{"compound": "ZnSnO3 (zinc metastannate)", "space_group": "C2/m", "system": "(100)-oriented surface, 18.9 Å thick film", "method": "HSE06@PBE", "calculated band gap [eV]": 2.29, "experimental value": "bulk ZnSnO3 (R-3): band gap 3.7 eV (powder, optical absorption)"}
{"compound": "Tl3Cl2I", "space_group": "P-6m2", "system": "neutral I monovacancy, 24-atom simulation cell, with respect to the elemental phases", "method": "GGA-PBE", "formation energy [eV]": 2.58}
{"compound": "1T-hafnium disulfide", "system": "two-dimensional crystal, 1L", "method": "r2SCAN+D3(BJ)", "ionization energy [eV]": 6.70}
{"compound": "Al2PSb", "space_group": "P3m1", "system": "(11-20) surface, 10.2 Å film", "method": "GGA-PBEsol", "electron affinity [eV]": 4.07}
{"compound": "BN", "space_group": "F-43m", "system": "(110) surface, 7.6 Å film", "method": "GGA-PBE", "ionization energy [eV]": 6.61}
{"compound": "wurtzite-derived zinc silicon nitride", "system": "(100)-oriented surface, 13.1 Å thick film", "method": "GGA-PBE", "ionization energy [eV]": 5.53}
{"compound": "HfZrP2Cl2", "space_group": "Pm", "method": "GGA-PBE", "remark": "doubtful: it includes the strain energy of another functional's geometry", "formation energy [eV per atom]": -1.17}
{"compound": "Tl3SbS3", "space_group": "R3m", "system": "neutral Sb-on-S antisite, 28-atom cell, from the pure elements", "method": "GGA-PBEsol", "formation energy [eV]": 1.65}